First-principles data

Task: estimate the r2SCAN meta-GGA result for RuCoNi2Si8 in R-3m, #166 (at 9 GPa).
Answer: volume 12.7 Å³ per atom

Q: What does r²SCAN+D3(BJ) give for C6H15N3O7 in P21?
A: The volume is 8.4 Å³ per atom.
Experimentally, it has a volume of 8.63 Å³/atom (98 K, diffraction).

Q: What does r2SCAN meta-GGA give for ScSnN2 in P4/mmm, #123?
A: The volume is 12.7 Å³ per atom.

Task: estimate the rMS-RPBEl result for FeAl5 in P-62m, #189 (spins ferromagnetic).
Answer: volume 14.5 Å³ per atom

Task: estimate the DFT (PBEsol) result for Al2SiO5 in Cmcm, #63.
Answer: volume 9.3 Å³ per atom
As measured, Al2SiO5 (P-1) has a volume of 9.19 Å³/atom (diffraction).

Q: What does DFT (PBEsol) give for WAu4 in I4/m?
A: The volume is 16.6 Å³ per atom.

Q: What does PET-OMat-S+D3(BJ) (machine-learned potential) give for C7H5NO5 in P-1, #2 (+1.6% biaxial strain in the (100) plane)?
A: The volume is 9.9 Å³ per atom.
In experiments on unstrained C7H5NO5 (P-1), the volume is 9.91 Å³/atom (120 K, diffraction).

Task: estimate the r2SCAN meta-GGA result for Bi2TaSbO8 in P2/c, #13.
Answer: volume 15.8 Å³ per atom